Simulation summary

r²SCAN+rVV10 predicts that Rb2HgCl2F2 in I4/mmm has a F 2p PDOS per atom integrated over occupied states of 5.8 and an occupied F 2p band center relative to the valence band maximum of -2.51 eV. r²SCAN+rVV10 gives C12H16FNO5 in P2_1 a Bader partial charge averaged over C sites of 0.35 e, a Bader partial charge averaged over H sites of 0.23 e, a Bader partial charge averaged over O sites of -1.18 e, a Bader partial charge averaged over N sites of -1.27 e and a Bader partial charge averaged over F sites of -0.70 e. DFT (r2SCAN) gives Sc5HfAl4 in P4/mmm (remark: metallic, and in good metals electrons carry most of the heat) a Pugh ratio (K/G) of 1.99, a longitudinal elastic wave velocity (v_l) of 5.68 km/s, a shear sound velocity of 3.12 km/s, an average speed of sound of 3.47 km/s, a characteristic Debye temperature Θ of 381 K and a minimal lattice thermal conductivity (k_min) of 0.90 W m⁻¹ K⁻¹. DFT (r2SCAN) gives La5Ge3N9 in Aea2 an energy separation between the two highest valence bands of 0.00 eV. DFT (r2SCAN) predicts that K2YNpO6 in Fm-3m has a K 3p PDOS per atom integrated over occupied states of 6.0, an occupied K 3p band center relative to the valence band maximum of -11.61 eV, an Y 4d PDOS per atom integrated over occupied states of 1.2, an occupied Y 4d band center relative to the valence band maximum of -2.32 eV, a Np 6d PDOS per atom integrated over occupied states of 1.8 and an occupied Np 6d band center relative to the valence band maximum of -2.94 eV. r²SCAN+rVV10 predicts that CsBSe3 in Cc has an electron effective mass along a direction 7° from [001] of 1.1 m_0, an effective electron mass at 7° to the a* axis of 2.5 m_0 and an effective electron mass in the b direction of 3.1 m_0. DFT (r2SCAN) gives LaFe2Ge2 in I4/mmm an ε_2^inter(0.5 eV) of 26, an ε_2^inter(0.75 eV) of 27, an ε_2^inter(1 eV) of 29, an ε_2^inter(1.25 eV) of 27, an ε_2^inter(1.5 eV) of 21 and an ε_2^inter(2 eV) of 15. Experimentally, KAg3Se2 (C2/m) has an optical gap of 1.0 eV (roughly, an indirect gap, at an unstated temperature, by UV–vis spectroscopy). hybrid DFT (HSE06) gives KAg3Se2 in C2/m a calculated direct band gap of 0.84 eV and a calculated band gap in the presence of spin-orbit coupling of 0.74 eV. DFT (r2SCAN) predicts that Ni3Pd3Se8 in R-3m has a formation energy of -0.3 eV atom⁻¹. r²SCAN+rVV10 predicts that In4Sb3As in P-43m has a Bader partial charge averaged over In sites of 0.60 e, a Bader partial charge averaged over Sb sites of -0.54 e and a Bader partial charge averaged over As sites of -0.80 e. DFT (r2SCAN) gives Mg4Ag3 in I4/mmm a C11 of 83.3 GPa, a C12 of 56.9 GPa, a C13 of 53.5 GPa, a C33 of 75.0 GPa, a C44 of 54.7 GPa and a C66 of 54.8 GPa. DFT (r2SCAN) predicts that Ca3RhSn3 in C2/m has a Fermi-level DOS including spin-orbit effects of 0.45 per eV per atom. DFT (r2SCAN) predicts that La2Pd6SbP in Pmmn has an orbital-resolved DOS at E_F for La 5d (eV⁻¹ per La atom) of 0.58, an orbital-resolved DOS at E_F for La 4f (eV⁻¹ per La atom) of 0.050, an orbital-resolved DOS at E_F for Pd 4d (eV⁻¹ per Pd atom) of 0.17, an orbital-resolved DOS at E_F for Sb 5s (eV⁻¹ per Sb atom) of 0.071, an orbital-resolved DOS at E_F for Sb 5p (eV⁻¹ per Sb atom) of 0.31 and an orbital-resolved DOS at E_F for P 3p (eV⁻¹ per P atom) of 0.22. DFT (r2SCAN) predicts that CaMg6Al in Amm2 has an unscreened Drude plasma frequency ħω_p of 5.01 eV, a lowest principal unscreened plasma frequency of 4.67 eV, an energy of the lowest plasmon mode of 11.12 eV, a −ε_1/ε_2 at 633 nm of 2.1, a solar energy absorption of an opaque layer of 16 % and a T_lum (film thickness 10 nm) of 27 %. r²SCAN+U predicts that Sr3FeScO6 in R-3c has a d_NN(Fe–O) of 2.04 Å, a d_NN(Sc–O) of 2.15 Å and a d_NN(Sr–O) of 2.48 Å. r²SCAN+rVV10 gives Sr2AuBi2 in C2/m (remark: metallic, and in good metals electrons carry most of the heat) a Pugh ratio (K/G) of 2.15, a longitudinal elastic wave velocity (v_l) of 2.79 km/s, a shear sound velocity of 1.49 km/s, an average speed of sound of 1.67 km/s, a characteristic Debye temperature Θ of 157 K and a minimal lattice thermal conductivity (k_min) of 0.32 W m⁻¹ K⁻¹. r²SCAN+rVV10 gives Tl2CdNpCl8 in P2/m a local magnetic moment on Np of 2.86 μB. r²SCAN+rVV10 predicts that FrRbO2 in C2/c has a CBM effective mass of 0.95 m_0. DFT (r2SCAN) predicts that Pd3AuSn in Cmcm has an unscreened Drude plasma frequency ħω_p of 5.06 eV, a lowest principal unscreened plasma frequency of 4.44 eV, a −ε_1/ε_2 at 633 nm of 0.52, a solar energy absorption of an opaque layer of 35 %, a T_lum (film thickness 10 nm) of 31 % and a bandwidth of hyperbolic dispersion of 0.00 eV. r²SCAN+U predicts that Sr2CoRhO5 in Cmc2_1 has a Pugh ratio (K/G) of 1.78, a longitudinal elastic wave velocity (v_l) of 4.92 km/s, a shear sound velocity of 2.79 km/s, an average speed of sound of 3.10 km/s, a characteristic Debye temperature Θ of 394 K and a minimal lattice thermal conductivity (k_min) of 1.1 W m⁻¹ K⁻¹. r²SCAN shifted to the HSE06 gap + spin-orbit coupling predicts that BiGaHfO5 in C2/c has a n_∞ of 2.22, an ion-clamped dielectric constant of 4.93, a refractive index at 589 nm of 2.33, a birefringence Δn at long wavelengths of 0.109, a Δn at 589 nm of 0.118 and an Abbe value of 14. DFT (r2SCAN) gives CsGaTiO4 in Cm an average atomic basin volume of cesium from Bader analysis of 37.4 Å^3, an average atomic basin volume of gallium from Bader analysis of 9.0 Å^3, an average atomic basin volume of titanium from Bader analysis of 8.4 Å^3 and an average atomic basin volume of oxygen from Bader analysis of 18.6 Å^3. DFT (r2SCAN) gives Ag2VO2(AsO4) in P-1 an electron density-of-states effective mass of 6.9 m_0, an effective conduction band density of states (300 K) of 4.5e+20 cm⁻³, an energy distance from the lowest conduction band to the next of 0.18 eV, an effective mass of holes of 5.2 m_0, a m*_DOS,h of 8.3 m_0 and a N_v at 300 K of 6e+20 cm⁻³. hybrid DFT (HSE06) predicts that La5AuTe4 in I4/m has a calculated E_gap of 0.0 eV.